Calculated properties

At the DFT-PBE level, rhombohedral Mn<sub>2</sub>CoCuSb<sub>2</sub> (R3m) shows a ΔE<sub>f</sub> of -0.02 eV/atom. According to DFT-PBE, orthorhombic TaVFe (Amm2) has a computed E<sub>CBM</sub> − E<sub>VBM</sub> over the mesh k-points only (may exceed the true E<sub>g</sub>, taken as 0 if below 0.1 eV) of 0.00 eV. At the DFT-PBE level, rhombohedral ScIn<sub>2</sub>GaO<sub>6</sub> (R3) (ε<sub>biax</sub> = +3% in the (10-10) plane) shows a computed smallest direct gap of 2.316 eV. At the PET-OMAD-S (machine-learned potential) level, tetragonal Ba<sub>2</sub>TiZrO<sub>6</sub> (P4/mmm) (uniaxial [100] strain of -2%) shows an elastic strain energy of 4.370 meV per atom and a uniaxial stress (tension positive) of -5.210 GPa. According to DFT-PBEsol, tetragonal SrSnNb<sub>2</sub>O<sub>6</sub> (P4/mmm) has a N(E) within ~0.2 eV of E<sub>F</sub> of 0.305 states/eV per atom. At the PET-OMAD-S (machine-learned potential) level, hexagonal Ge<sub>3</sub>Si (P-6m2) (uniaxial [0001] strain of -1.5%) shows a volume of 21.8 A^3/atom. According to DFT-PBEsol, tetragonal Ca<sub>2</sub>SnPBr<sub>3</sub> (P4/mmm) has a volume of 28.5 A^3/atom. At the PBE+U level, tetragonal VNbO<sub>4</sub> (I-4m2) (remark: doubtful: so small a gap may close between the k-points) shows a computed energy band gap of 0.05 eV. At the PET-OMAD-S (machine-learned potential) level, In4AlPAs4 (Cm) (-1% biaxial strain in the (010) plane) shows an elastic strain energy of 1.871 meV per atom and a direction-averaged in-plane stress σ<sub>ip</sub> (positive for tension) of -1.128 GPa. According to DFT (LDA), rhombohedral Mg<sub>2</sub>TiSiO<sub>6</sub> (R3) (ε<sub>biax</sub> = +1.6% in the (10-10) plane) has an effective mass of electrons of 1.98 mₑ. At the DFT-PBEsol level, rhombohedral KTiPCl (R3m) (uniaxial [0001] strain of -4.5%) shows a mean ε<sub>trans</sub> of 1.539 %. When unstrained PbZrO3 (Amm2) is measured, the volume is 14.36 Å³/atom (diffraction). According to DFT-PBE, PbZrO3 (Amm2) (+2.4% biaxial strain in the (001) plane) has a volume of 15.4 A^3/atom. According to DFT-PBE, a sheet of HfZrSe2Te2 (+3.6% biaxial strain in its plane) (remark: doubtful) has a CBM depth below vacuum of 4.76 eV. According to DFT (LDA), FeSe (R-3m) has a N(E) within ~0.4 eV of E<sub>F</sub> of 0.868 states/eV per atom and a largest single-site spin moment (m<sub>max</sub>) of 2.612 μ_B. According to SevenNet-0 (machine-learned potential), Na2H3CO4F (P21/m) (+2% biaxial strain in the (010) plane) has a volume of 10.7 A^3/atom. When AlB2 (P6/mmm) is measured, a = 3.006, c = 3.247 Å (AlB2 type) and the density is 3.2 g/cm³. At the DFT-PBEsol level, hexagonal aluminium diboride (P6/mmm) shows a lattice parameter along the a axis of 3.001 Å, a c lattice constant of 3.257 Å, a density of 3.177 g/cc, a mean nearest-neighbor separation of 1.948 Å, a distance from aluminum to the closest atom in its first coordination shell of 2.378 Å and a largest Al–ligand distance in the first coordination shell of 2.378 Å. Experimentally, Ag5PS4Cl2 (Amm2) has a volume of 21.53 Å³/atom (diffraction). At the DFT-PBE level, orthorhombic Ag<sub>5</sub>PS<sub>4</sub>Cl<sub>2</sub> (Amm2) shows a volume of 22.2 A^3/atom. At the DFT-PBE level, orthorhombic dicobalt silicide shows a N(E) within ~0.4 eV of E<sub>F</sub> of 0.950 states/eV per atom, a spin polarisation in the vicinity of the Fermi level of -3.33 % and a largest single-site spin moment (m<sub>max</sub>) of 0.277 μ_B. At the PET-OMat-S (machine-learned potential) level, cubic SrNbO<sub>3</sub> (+1.5% (110) biaxial strain, out-of-plane dimension fixed) shows an elastic strain energy of 6.916 meV per atom and a direction-averaged in-plane stress σ<sub>ip</sub> (positive for tension) of 5.234 GPa. Experiment gives LaFeO3 (orthorhombic perovskite, Pnma) at ambient pressure a saturation moment per atom of 0.0088 μB (single crystal, in a saturating field, weak ferromagnetic moment of canted antiferromagnet, bulk). At the DFT-PBEsol level, cubic lanthanum iron oxide (Pm-3m) (at 3 GPa) shows a total magnetic moment per atom of 0.53 Bohr magnetons per atom. At the rigid-ion Morse (force field) level, ZrO2 (Pca21) (+0.75% uniaxial strain along [001]) shows an elastic strain energy of 0.854 meV per atom and a uniaxial stress (tension positive) of 3.204 GPa. At the LAK level, Sr2Tl2NP (Pmmm) (at 2 GPa) shows a N(E) within ~0.2 eV of E<sub>F</sub> of 0.441 states/eV per atom. At the PBE0 level, Al2AsSb (R3m) shows a computed smallest direct gap of 1.721 eV. According to DFT-PBEsol, rhombohedral PbCdSe<sub>2</sub> (R-3m) (at 1 GPa) has a volume of 24.9 A^3/atom. According to DFT (LDA), orthorhombic CuInSn<sub>2</sub>O<sub>6</sub> (Pmm2) (uniaxial [001] strain of +2.4%) has a total magnetic moment per atom of 0.03 Bohr magnetons per atom. According to PBE+D3, tetragonal K<sub>2</sub>ClBr (P4/mmm) (at 4.5 GPa) has an effective mass of electrons of 0.39 mₑ. According to DFT-PBEsol, tetragonal InGa<sub>2</sub>AlAs<sub>4</sub> (P-4m2) (uniaxial [100] strain of -2.4%) has a volume of 23.7 A^3/atom. At the PBE+U level, DyCr4Zn3O12 (Im-3) shows a volume of 10.2 A^3/atom. At the DFT-PBEsol level, rhombohedral InGa<sub>4</sub>Al<sub>3</sub>Sb<sub>8</sub> (R3m) shows a lattice parameter along the a axis of 4.376 Å, a c lattice constant of 85.64 Å, a density of 5.081 g/cc, a mean nearest-neighbor separation of 2.664 Å, a distance from aluminum to the closest atom in its first coordination shell of 2.669 Å and a largest Al–ligand distance in the first coordination shell of 2.676 Å. According to DFT-PBEsol, hexagonal LuH<sub>3</sub>O<sub>3</sub> (P6<sub>3</sub>) has a volume of 8.0 A^3/atom. At the LDA (VWN) level, trigonal Al<sub>2</sub>AsP (P3m1) shows a computed smallest direct gap of 1.734 eV. According to HSE06@PBE, tetragonal sodium tetrathioarsenate (P-42<sub>1</sub>c) (ε<sub>biax</sub> = +1.2% in the (100) plane) has a computed smallest direct gap of 2.555 eV.